Au2K4ORb2 (I4/mmm, no. 139) was studied in r²SCAN, where its magnetization M equals 0.06 μ_B/atom.
CaAu6Al3 (P1) was studied in r²SCAN, where its total DOS at the Fermi energy calculated with SOC equals 0.34 per eV per atom.
Within r²SCAN, Al9Pd3Sc2 (C2/c, no. 15) is found to have an elastic constant C11 of 228 GPa, an elastic constant C12 of 80.4 GPa, an elastic constant C13 of 62.9 GPa, an elastic constant C22 of 227 GPa, an elastic constant C23 of 61.2 GPa and an elastic constant C33 of 207 GPa.
LaMnSi (P4/nmm, no. 129) was studied in r²SCAN, where its maximum spin moment within an atomic sphere equals 3.64 μB. Experiment gives LaMnSi (P4/nmm) an ordered moment of 3.27 μB (for Mn, at 1.4 K, by neutron diffraction, on a polycrystal).
CaCo2GeC (Cmcm) was studied in HSE06, where its computed bandgap energy equals 0.00 eV.
Within r²SCAN, chalcopyrite zinc silicon phosphide is found to have a shear modulus G of 59.9 GPa, an E of 148 GPa, a Poisson's ratio σ of 0.24, a crystallographic density Dx of 3.41 g cm⁻³, a bulk modulus (K) of 93.7 GPa and a universal elastic anisotropy (AU) of 0.48. When it is measured, the density is 3.39 g/cm³ (X-ray) and the bulk modulus is 97.5 GPa (powder).
Within r²SCAN, Bi2PPd3 (Cmcm, no. 63) is found to have a worst-axis resistivity scaling figure of merit ρ0 × λ of 19.8 ×10⁻¹⁶ Ω m².
Pd4Ti5V (P4/mmm, no. 123) was studied in r²SCAN, where its minimum titanium–vanadium bond distance d_min equals 2.66 Å and its minimum titanium–palladium bond distance d_min equals 2.74 Å.
La4N2S3 (Pnnm, no. 58) was studied in r²SCAN shifted to the HSE06 gap, where its na(589 nm) equals 2.63, its n (E ∥ b, λ = 589 nm) equals 2.68 and its c-axis refractive index at 589 nm equals 2.64.
Y2NiAu (Amm2) was studied in r²SCAN, where its volume-normalised absorption cross-section of a small spherical particle in water over 400–700 nm equals 23 μm²/μm³ and its volume-normalised absorption cross-section of a small spherical particle in water over 700–1350 nm equals 6.1 μm²/μm³.
Within r²SCAN, Ir-193 Mossbauer data on GeIr5Ti2 (Pbam, no. 55) is found to have a mean isomer shift δ with respect to metallic iridium of 0.24 mm/s.
Within r²SCAN, Al4Pt2Rh (R-3m, no. 166) is found to have a ⟨V_Bader⟩(Rh) of 19.7 Å³, a ⟨V_Bader⟩(Pt) of 31.6 Å³ and a ⟨V_Bader⟩(Al) of 5.7 Å³.